Computed values

With Tersoff (force field), we obtain for rhombohedral Ge3Si7 (R3m) a lowest Γ-point phonon frequency excluding acoustic modes (imaginary reported as negative) of 74.89 cm-1. Measurements on unstrained TiN (Fm-3m) find a volume of 9.49 Å³/atom (diffraction). Calculations on δ-titanium nitride (uniaxially strained by -3% along [001]) with PBE yield an average volume per atom of 9.4 Å^3/atom. With PBEsol, we obtain for HfZrV2O8 (C222) a formation energy of -2.98 eV per atom. With LDA, we obtain for hexagonal Cs3AgO (P63/mmc) a lowest Γ-point phonon frequency excluding acoustic modes (imaginary reported as negative) of 16.69 cm-1. Calculations on monoclinic NaTlSb2Se4 (C2/m) (uniaxially strained by +2% along [001]) with PBE yield an E_strained − E_unstrained of 1.406 meV per atom and a stress along the uniaxial loading direction (positive for tension) of 0.771 GPa. With LDA, we obtain for monoclinic zirconium titanate (P21) (uniaxially strained by -1.5% along [010]) an average volume per atom of 10.3 Å^3/atom. When HfN (Fm-3m) is measured, the band gap is 0 eV (a metal, no gap). Calculations on rock salt hafnium nitride with revPBE yield a computed band-gap energy of 0.00 eV. With PET-OMAD-S (machine-learned potential), we obtain for orthorhombic Li2HOCl (Pnma) ((001)-plane biaxial strain: -1.2%) an E_strained − E_unstrained of 0.649 meV per atom and a mean in-plane stress (negative in compression) of -0.597 GPa. Calculations on orthorhombic ScPb2TaO6 (Pmm2) (uniaxially strained by +1% along [001]) with PBE yield a computed smallest direct gap of 2.773 eV. Experimentally, GeO2 (rutile, P42/mnm) has a band gap of 4.6 eV. With PBE, we obtain for α-PbO2-type germanium dioxide (Pbcn) a computed smallest direct gap of 1.711 eV. Calculations on tetragonal LiAg6Cd (P4/mmm) with AM05 yield a formation energy of -0.09 eV per atom. With PBE, we obtain for HfTiO4 (Pnc2) (-2.4% biaxial strain in the (001) plane) (remark: doubtful) a hole effective mass (harmonic mean over directions) of 1.355 mₑ. With PET-OMAD-S (machine-learned potential), we obtain for LuNbSi2 (Pmc21) a formation energy of -0.70 eV per atom. Calculations on tetragonal Ba2ZrTiO6 (P4/mmm) (uniaxially strained by -1% along [001]) with PBEsol yield a me* of 0.59 mₑ. With PBE, we obtain for Mg2SnTiO6 (Pmm2) a formation energy of -2.25 eV per atom. Calculations on triclinic scandium tantalate (P-1) with SevenNet-l3i5 (machine-learned potential) yield a Hill shear modulus of 80.43 GPa, an E_Hill of 208.3 GPa, a ν_VRH of 0.295, an aggregate compressional wave velocity VP of 6.221 km s⁻¹, a polycrystalline shear wave velocity of 3.355 km s⁻¹ and a Debye characteristic temperature from elastic data of 497.9 K.